DFT results

crystal, space group, case, measured, method, remark, result
"crystal of GaN grown at anion share 0.8 and a temperature of 1150 °C, with zinc doping of 10^15 per cm³", -, -, -, our DFT code (r2SCAN), -, Fermi energy ε_F at a temperature of 300 K 0.303 eV
Al₆Ga₂₉In₁N₃₆:Hg, -, -, -, VASP (PBE+U), -, hole capture barrier ΔE_b 0.437 eV; radiative C_n 0.315 10⁻¹³ cm³/s
CsPaO3, Pm-3m, -, -, DFT-HSE06, -, computed smallest direct gap 4.92 eV
potassium copper selenide KCu₄Se₃, "P4/mmm, no. 123", -, -, DFT-PBE, -, net magnetic moment μ 0.0 μB/atom
ScNb4, P4/nmm, (001) surface, -, DFT-PBE, -, electron work function 2.9 eV
"GaAs, doped with 10^20.25 cm⁻³ Zn, grown at 1000 °C with anion share 0.7 and 10^−1 bar of hydrogen, annealed at 475 °C", -, -, -, our DFT code (r2SCAN), -, log10 of the hole concentration in cm⁻³ 20.25; acceptor energy level 0.0222 eV; base-10 logarithm of the compensating charge per cubic centimeter 16.57; chemical potential excess over saturation -0.402 eV
hexagonal Y2O2S, P-3m1, (0001) surface, -, DFT-r2SCAN, -, γ_surf 1.1 J/m^2
strontium manganese oxide Sr₈Mn₈O₂₁, "Pmm2, no. 25", -, -, r2SCAN+U, -, calculated density 5.08 g cm⁻³; energy relative to competing phases 58 meV atom⁻¹
osmium iridium boride Os₃IrB₄, "P6̄m2, no. 187", interstitial H atom, -, DFT-r2SCAN, -, interstitial hydrogen binding energy -1.35 eV; volume occupied by a single inserted H atom 3.2 Å³; net spin moment change of the simulation cell after inserting one hydrogen atom 0.00 μB
sodium yttrium indium oxide Na₄Y₃InO₈, "C2, no. 5", -, -, DFT-r2SCAN, -, E_form -2.7 eV/atom
orthorhombic perovskite NaMgH₃, -, -, -, DFT-r2SCAN, -, computed smallest direct gap 4.14 eV
Ag₂SiSe₃, "P1̄, no. 2", -, -, r2SCAN+rVV10, -, net magnetic moment μ 0.0 μB/atom
Hf2PON, P3m1, (01-11) surface, -, DFT-r2SCAN, may be polar, γ_surf 1.1 J/m^2
LuRhPo, "F4̄3m, no. 216", -, -, r2SCAN+rVV10, -, net magnetic moment μ 0.0 μB/atom
tantalum niobium chloride Ta₂NbCl₇, "I4/mmm, no. 139", -, -, DD-r2SCANH with spin-orbit coupling, -, DD-r²SCANH E_g(min. direct) − E_g(fundamental) 0.00 eV
InSb at −0.4% strain, -, -, -, DFT-PBEsol, -, formation energy relative to the binaries 0.0 meV atom⁻¹
Zr2HSe, P3m1, -, -, BEEF-vdW, -, E_form -0.7 eV/atom
radium cerium oxide Ra₂CeO₄, "Pbam, no. 55", -, -, DFT-r2SCAN, -, net magnetic moment μ 0.0 μB/atom
Rh-Cu-Ga compound Rh₂CuGa, "Fm3̄m, no. 225", -, -, DFT-r2SCAN, -, mean atomic volume 13 Å3/atom
yttrium copper carbide YCuC, "P4₂/mmc, no. 131", -, -, DFT-r2SCAN, -, E_form -0.3 eV/atom
NaBi₃O₄Br₂, "Amm2, no. 38", -, -, DFT-r2SCAN, -, net magnetic moment μ 0.0 μB/atom
ScFe2Si2, I4/mmm, (001) surface, -, DFT-r2SCAN, "on (001), with the saddle 0.39 eV below the gas", activation barrier E_a for dissociative adsorption of NH₃(g) calculated with the r2SCAN functional 0.00 eV
lithium arsenide LiAs, "P2₁/c, no. 14", -, "density 3.77 g/cm³ (monoclinic, X-ray)", DFT-r2SCAN, -, calculated density 3.76 g cm⁻³; energy relative to competing phases -7 meV atom⁻¹; cohesive energy 2.80 eV/atom
LiInO2, R-3m, -, "LiInO2 (tetragonal, I41/amd): band gap 4.0 eV (powder, UV-vis diffuse reflectance)", DFT-r2SCAN, -, computed band gap 3.0 eV